First-principles data

When the (001) surface plane of Bi2In3La (space group #15) (18.4 Å thin film) is calculated with r2SCAN meta-GGA, the electronic density of states near the Fermi level (within about 0.2 eV) is 0.387 states/eV per atom.
We ran r²SCAN+D3(BJ) on the (100) surface of Ti4N3 (space group I4/mmm) (4.2 Å film) and found that its electronic density of states near the Fermi level (within about 0.2 eV) is 0.522 states/eV per atom.
When Bi4P4Te3S (space group Pm) is calculated with DFT (PBEsol), the cell volume per atom is 26 Å³ per atom.
We ran DFT (PBEsol) on the (10-10) surface plane of Ti2CSb (space group #194) (5.6 Å thin film) and found that its surface energy is 2.4 J/m2.
When the (010) surface of Ge6SiC (space group Cm) (7.5 Å film) is calculated with HISS, the conduction band minimum below the vacuum level is 4.5 eV.
When Si substituting for Al (site 2 of 3) in InGaAl3N5 (space group Cm) (1 in 9) is calculated with r2SCAN meta-GGA, the calculated largest gap near EF is 2.119 eV and the calculated HOMO-LUMO gap is 0.000 eV.
When a Lu substitutional on Ca in davemaoite (monocalcium silicate) (space group #221) (1 out of 8) is calculated with AM05 (remark: doubtful: it includes the strain energy of another functional's geometry), the ΔE_sub is 2.5 eV.
We ran DFT-LDA on InPd2BaGe (space group #129) (remark: doubtful: it includes the strain energy of another functional's geometry) and found that its enthalpy of formation is -0.7 eV/atom.
When the (100) surface plane of Pd3Rh (space group #139) (7.7 Å thin film) is calculated with DFT-LDA, the largest single-site spin moment (m_max) is 0.003 μ_B.
We ran DFT (PBEsol) on orthorhombic perovskite lanthanum vanadium trioxide (remark: not the ground state) and found that its electronic density of states near the Fermi level (within about 0.4 eV) is 0.499 states/eV per atom, its spin polarisation of the electronic states near the Fermi level is 83.77 % and its largest single-site spin moment (m_max) is 1.493 μ_B. Experiment gives it an ordered moment of 1.3 μB (distorted perovskite, for V, neutron scattering).
When a Bi substitutional on Ti in TiLu2MgO6 (space group #14) (1 out of 4) is calculated with r2SCAN meta-GGA, the a is 5.251 angstrom, the length of lattice vector b is 5.581 angstrom, the c lattice constant is 9.304 angstrom, the average distance from the dopant site to its 6 nearest neighbors is 2.187 angstrom and the relative variation of the volume per atom is 3.968 %.
We ran HSE06 hybrid DFT on the (100) surface of MgBeZn2O4 (space group I-42m) (11.0 Å film) and found that its calculated direct band gap is 2.108 eV.
When a neutral Ca interstitial in Pt3CaP (space group #107) (calculated in a cell of 25 atoms) is calculated with r2SCAN meta-GGA, the largest atomic shift in the host crystal is 1.339 angstrom.
We ran SG4 on the (010) surface plane of ZnCd2S2Te (space group #44) (6.3 Å thin film) and found that its conduction band minimum below the vacuum level is 3.9 eV.
When BaAuGa (space group P213) is calculated with PET-OMAD-S (machine-learned potential), the modulus of rigidity (Hill average) is 5.75 GPa, the modulus of elasticity (Hill average) is 16.62 GPa, the elastic modulus C11 is 52.06 GPa, the elastic modulus C12 is 48.06 GPa, the elastic modulus C44 is 11.27 GPa and the Poisson's ratio νH in the Hill approximation is 0.444.
We ran r2SCAN meta-GGA on the (110) surface plane of Ni4Pt4CoFe (space group #99) (7.5 Å thin film) and found that its average distance from each atom to its closest neighbor is 2.516 angstrom, its geometric slab thickness excluding atomic radii is 5.886 angstrom and its shortest interatomic contact is 2.339 angstrom.